Computed values

Calculations on IrRhNiAl3 (P4mm, #99) with PBE yield a cell parameter a of 2.979 Å, a lattice constant c of 8.890 Å, a mass per unit volume of 9.152 g/cm3, a mean nearest-neighbor separation of 2.561 Å and a closest atom–atom distance of 2.521 Å. Calculations on a sheet of HfSeTe (P3m1) (4 layers) with LDA (remark: doubtful) yield an electron work function of 5.2 eV. With vdW-DF-cx, we obtain for the (010) surface of TiSi (Cmmm) (6.3 Å film) a N(E) within ~0.2 eV of E_F of 0.752 states/eV per atom. With PBEsol, we obtain for a (001)-oriented surface of TiGe2O6 (C2, #5) (film thickness 5.9 Å) an electron affinity of 5.0 eV. Calculations on MgZnO2 (P3m1) with PBE0@PBE yield a calculated minimum direct band gap of 4.213 eV. As measured, MgZnO2 (alloy, P63mc) has a band gap of 4.5 eV (film). With PET-MAD-S 1.6 (machine-learned potential), we obtain for Ga5P2N2As (Cm, #8) a Hill-averaged shear modulus G_H of 63.33 GPa, a VRH Young's modulus of 157.6 GPa, a highest Γ-point phonon frequency of the simulation cell of 589.2 1/cm, a mixing enthalpy with respect to Cm Ga5P4As and Cm Ga5N4As of 103.7 meV atom⁻¹, a Hill-averaged Poisson ratio of 0.245 and a H_V (empirical estimate) of 9.563 GPa. Calculations on a N dopant on an O site (N(O)) in pyrite-type HAlO2 (1 out of 16) with PBEsol yield a total magnetization of the cell of 1 μ_B and a max. atomic spin moment m_s of 0.300 μ_B. Calculations on a (110)-oriented surface of ordered Rb0.5K0.5Br0.5I0.5 (P4/mmm, #123) (film thickness 3.5 Å) with HSE03 yield an electron affinity of 1.5 eV. With PBEsol, we obtain for La3Pt2 (R-3, #148) a N(E) within ~0.4 eV of E_F of 0.949 states/eV per atom. With PBEsol, we obtain for a (100)-oriented surface of Au5CuSn6 (C2/m, #12) (film thickness 13.2 Å) a calculated energy gap of 0.0 eV. Calculations on a (11-20)-oriented surface of ordered In0.4Al0.6As0.2Sb0.8 (R3m, #160) (film thickness 4.4 Å) with MACE-MPA-0 (machine-learned potential) yield an E_surf of 0.4 J/m^2. Calculations on matlockite-type bismuth(III) oxybromide with rVV10 yield a cell parameter a of 3.985 Å and a lattice constant c of 8.214 Å. In experiments on it, a = 3.916, c = 8.077 Å (PbFCl type). Calculations on a (001)-oriented surface of reidite (zirconium(IV) silicate) (film thickness 13.1 Å) with PBEsol yield an electron affinity of 3.3 eV. Calculations on a 2D form of ordered WSe1.5Te0.5 (P2_1/m, #11) (1 ML) with PBE+D3(BJ) (remark: doubtful) yield an E_vac − E_VBM of 5.1 eV. Calculations on an O dopant on a F site (O(F)) (5-fold site) in CsAgF3 perovskite (I4/mcm, #140) (doped with 8.33% oxygen) with TPSS yield a N(E) within ~0.4 eV of E_F of 0.374 states/eV per atom. Calculations on a (001)-oriented surface of rocksalt magnesium monosulfide (Fm-3m, #225) (film thickness 13.1 Å) with PW91 yield an electron affinity of 2.8 eV.